compound & space group & case & expt. & functional & remark & result \\
\hline
NaTbO2 & R-3m & - & - & PBEsol & - & average volume per atom 14 Å³ per atom \\
chalcopyrite CuGaS$_{2}$ & - & - & band gap 2.5 eV (10 K, free-exciton photoluminescence) & MN12-SX & - & calculated energy gap 2.2 eV \\
TaNi & Pmma & - & - & PBEsol & - & incompressibility 226 GPa \\
CaAu$_{2}$GeS$_{2}$Se$_{2}$ & C2 & biaxial ε$_{∥}$ = -1.2%, (100) plane & - & rev-vdW-DF2 & - & calculated direct gap E$_{g}$,dir 1.164 eV \\
Ru$_{3}$Pt$_{2}$PdNi$_{6}$ & Pmm2 & - & - & SevenNet-l3i5 (machine-learned potential) & - & incompressibility 221 GPa \\
CdSc$_{2}$SnO$_{6}$ & R3 & under uniaxial strain of +1% in the [0001] direction & - & AM05 & - & calculated energy gap 2.6 eV \\
CaPbTl$_{2}$Se$_{2}$I$_{2}$ & R3m & - & - & HSE06 & - & calculated direct gap E$_{g}$,dir 1.945 eV \\
MgPd$_{2}$ & Pnma & - & - & HSE06 & - & DOS within ~0.4 eV of E$_{F}$ 0.180 states/eV per atom \\
HfV2C2 & Immm & - & - & PET-MAD-S 1.6 (machine-learned potential) & - & lowest zone-centre optic mode frequency (negative when imaginary) 139.6 cm-1 \\
Pd$_{3}$Au$_{3}$In$_{2}$ & Pmmm & under uniaxial strain of -1.5% in the [001] direction & - & PBEsol & - & reflectance at 589 nm 61.08 %; real refractive index (589 nm) 2.335; absorption index k at 589 nm 3.588; absorption index k at 193 nm 1.802 \\
C7H9NO2S & P1 & - & - & TASK & doubtful & electron effective mass m* 8.36 m_0 \\
Mg2Au2Ga & P4/mbm & - & - & PBEsol & - & calculated energy gap 0.0 eV \\